DFT (LDA) predicts that Cu$_7$InO$_4$ (space group No. 12) has a m$_e$* of 0.22 m_e.
WC gives Sn3Si (space group P-4m2) an E$_f$ of 0.11 eV per atom.
DFT-PBEsol gives lithium gallate (LiGaO$_2$) (space group No. 166) (lattice parameters set to LiInO$_2$ values) a mean distance to the closest neighbouring atom of 2.165 Å and a mean Ga-site bond distance (CN = 6) of 2.106 Å.
DFT-PBEsol gives delta3-molybdenum mononitride (relaxed from P63mc) a volume per atom of 9.8 Å³ per atom. In the lab, it shows a volume of 10.01 Å³/atom (diffraction).
DFT-PBE predicts that RhIr (space group No. 47) (under uniaxial strain of -1.5% in the [001] direction) has an average DOS within approximately ±0.2 eV of the Fermi level of 1.156 states/eV per atom, a strain energy of 5.126 meV atom⁻¹ and a tension-positive uniaxial stress of -7.865 GPa.
DFT-PBEsol predicts that Cu$_3$Pt$_2$Co$_3$ (space group No. 115) (under uniaxial strain of +1.5% in the [001] direction) has an average lateral strain of -0.588 %.
PET-OMAD-S (machine-learned potential) predicts that Zn$_6$S$_5$Te (space group No. 8) has an E$_f$ of -0.72 eV per atom.
rev-vdW-DF2 gives SnPbBr$_4$ (space group No. 166) a calculated lowest direct bandgap of 2.130 eV.